## BGaNP [Pmn2₁]
PET-OMat-S (machine-learned potential) results
elastic Debye temperature: 743.5 K

## Mg3S2Se [P-3m1], Te substituting for Se, 1 in 4
LDA results
substitution energy: 1.4 eV

## As₂Ga₆PSb₃ [P31m]
r²SCAN results
energy of mixing from Ga2AsSb and Ga2PSb in the P3m1 structure: -1.362 meV/atom

## HgMgTe₃Zn [P3m1], neutral copper at an interstitial site (Cuᵢ), 24-atom cell
r²SCAN results
theoretical widest gap near the Fermi level: 0.496 eV
theoretical gap between filled and empty levels: 0.000 eV

## Al₃CuNi₂ [P4mm]
PBEsol results
lattice constant a: 3.016 Å
lattice constant c: 8.126 Å

## tin(IV) oxide (SnO₂) [P3₂21]
SevenNet-l3i5+D3(BJ) (machine-learned potential) results
volume: 16 Å³ per atom
experimental value: SnO2 (P42/mnm): volume = 11.92 Å³/atom (diffraction)

## tellurium (Te) [Pm3̄m], (111)-oriented surface, 14.5 Å film
PBEsol results
surface energy: 0.4 J/m²

## antifluorite disodium selenide, cadmium substitutional on sodium (Cd_Na), 1 in 32
WC results
remark: doubtful: a missing or small moment may come from starting with too little spin, or none
net spin moment of the cell: 0.000 μB
largest spin moment on one atom: 0.000 μB

## IrMnSi [Pnma]
PBEsol results
density of states within about 0.4 eV of the Fermi level: 0.595 states/eV per atom
spin polarisation near the Fermi level: -18.93 %
largest spin moment on one atom: 3.088 μB
experimental value: ordered moment = 3.8 μB (for Mn, non-collinear cycloidal magnetic structure, neutron scattering)

## vanadium monoboride (VB), (001) thin film, about 9 Å thick, with W for the outermost V
PBE results
mean distance to the nearest neighbour: 2.005 Å
height between the outermost atoms: 7.448 Å
distance from a replaced site to the nearest atom of the rest of the film: 2.217 Å

## Al₄Cu₃LiO₈ [C2], germanium substitutional on aluminum (Ge_Al) (site 1 of 3), 1 in 8
r²SCAN results
remark: doubtful: it includes the strain energy of another functional's geometry
substitution energy: 5.8 eV

## Al₃As₄Ga₃P₂ [P3m1], silicon substitutional on gallium (Si_Ga) (site 1 of 3), 1 in 9
PBE results
remark: doubtful: it includes the strain energy of another functional's geometry
substitution energy: 1.2 eV

## Ti2NbN3 [C2/m], (100) surface, 19.4 Å film
SevenNet-0 (machine-learned potential) results
surface energy: 0.9 J/m²

## CoGe₃Hf₃Pd₂(010) surface [Amm2], 11.8 Å film
r²SCAN results
work function: 3.6 eV

## HfN₈Si₅ [I4̄], neutral nitrogen interstitial (Nᵢ), 28-atom cell, from the pure elements
PBEsol results
formation energy: 2.4 eV

## Lu2AlGaB8 [Amm2], neutral B vacancy (site 1 of 5), 24-atom cell
PBEsol results
density of states within about 0.4 eV of the Fermi level: 0.187 states/eV per atom

## zinc-blende aluminum monophosphide(110) surface [F4̄3m], 17.4 Å film
PBE results
surface energy: 0.9 J/m²

## CaMnSi [P4/nmm]
PBE+D2 results
density of states within about 0.2 eV of the Fermi level: 0.723 states/eV per atom
spin polarisation near the Fermi level: -17.47 %
largest spin moment on one atom: 2.048 μB
experimental value: ordered moment = 3.3 μB (for Mn, roughly, by neutron diffraction)

## antifluorite diiridium phosphide(111) surface, 6.5 Å film
RPBE results
remark: doubtful: it includes the strain energy of another functional's geometry
surface energy: 1.9 J/m²

## covellite CuS [P63/mmc]
LDA results
density of states within about 0.4 eV of the Fermi level: 0.304 states/eV per atom

## wurtzite zinc monosulfide(112̄0) surface [P6₃mc], 5.8 Å film
PBE results
mean distance to the nearest neighbour: 2.294 Å
distance between the film's outermost nuclei: 4.069 Å
shortest distance between two atoms: 2.264 Å

## GeO₄Si(110) surface [C222₁], 5.1 Å film
vdW-DF2 results
electron affinity: 4.7 eV

## S₄VW [P6̄m2], arsenic substitutional on sulfur (As_S) (next to 3 V), 25% As
LDA (VWN) results
density of states within about 0.4 eV of the Fermi level: 0.445 states/eV per atom
spin polarisation near the Fermi level: 7.89 %
net spin moment of the cell: 0.237 μB
largest spin moment on one atom: 0.203 μB

## cubic CsSnCl3 [Pm-3m]
optB88-vdW results
volume: 35 Å³ per atom
experimental value: volume = 33.35 Å³/atom (diffraction)

## AlB₂N₃ [I4̄m2]
PW91 results
theoretical smallest direct gap: 3.619 eV

## L11 CuNi [R-3m], (11-20) surface, 6.2 Å film
LDA results
work function: 4.9 eV

## HfZrC2 [R-3m], (10-10) surface, 3.8 Å film
PBE results
electron affinity: 3.2 eV

## hafnium zirconate (HfZrO₄) [P4̄m2], neutral vacant oxygen site (Va_O) (next to 2 Zr), 24-atom cell, from the pure elements
PBE results
formation energy: 5.8 eV

## Bi₄Se₃Te₃ [Cm], neutral vacant tellurium site (Va_Te) (site 1 of 3), 30-atom cell, from the pure elements
rVV10 results
formation energy: 1.6 eV

## YScTa2O8 [P2]
PBE results
remark: doubtful
hole mass (harmonic mean over directions): 2.778 m_e

## HfS₄Zr [Cmmm]
SevenNet-0 (machine-learned potential) results
formation energy: -1.4 eV per atom

## Si2CGe [Pmn21]
PBE+D3(BJ) results
density of states within about 0.4 eV of the Fermi level: 0.126 states/eV per atom